Simulation summary

r²SCAN gives Co2Al (P63/mmc) a net magnetization of 0.96 μ_B/atom.
N12 gives ordered Mg₀.₁₂₅Hg₀.₈₇₅S₀.₅Se₀.₅ (P3m1) (+1.2% biaxial strain in the (11-20) plane) an E(ε) − E(0) of 1.559 meV per atom and a mean in-plane normal stress in the tension-positive convention of 0.863 GPa.
DFT-LDA gives Nb3V (Cmcm) (-1% uniaxial strain along [001]) a DOS within ~0.2 eV of EF of 1.510 states/eV per atom.
rev-vdW-DF2 predicts that MnGeO2 (Cmc21) (+2% biaxial strain in the (010) plane) has a computed Eg (direct) of 0.760 eV.
r²SCAN gives TiV2TaC4 (P2/m) a formation energy from the elements of -0.74 eV atom⁻¹.
DFT-LDA predicts that P₃SSc₄ (Cmmm) (+1.6% biaxial strain in the (100) plane, other dimensions held) has a DOS within ~0.2 eV of EF of 0.219 states/eV per atom, an E(ε) − E(0) of 7.322 meV per atom and a mean in-plane normal stress in the tension-positive convention of 4.044 GPa.
HSE gives Li₂Rb₂S₄Zr (C222) a computed Eg (direct) of 4.017 eV and a directionally averaged hole effective mass (harmonic mean) of 1.214 mₑ.
r²SCAN+D3(BJ) gives PtSe₃TeV (Cm) a formation energy from the elements of -0.56 eV atom⁻¹.
LAK gives BaNiO₈Se₂ (R3̄) a formation energy from the elements of -1.49 eV atom⁻¹.
HSE06+D3 gives C₅H₃I₂N (Fmm2) (at 3 GPa) a volume per atom of 13.9 Å³/atom. When C5H3I2N (Fmm2) at ambient pressure is measured, the volume is 16.30 Å³/atom (148 K, diffraction).
r²SCAN predicts that Ba₄S₈SbY (Cmmm) has a formation energy from the elements of -1.85 eV atom⁻¹.
rVV10 predicts that C₁₂H₁₀P₂Te₂ (P1) has a me* of 2.34 mₑ.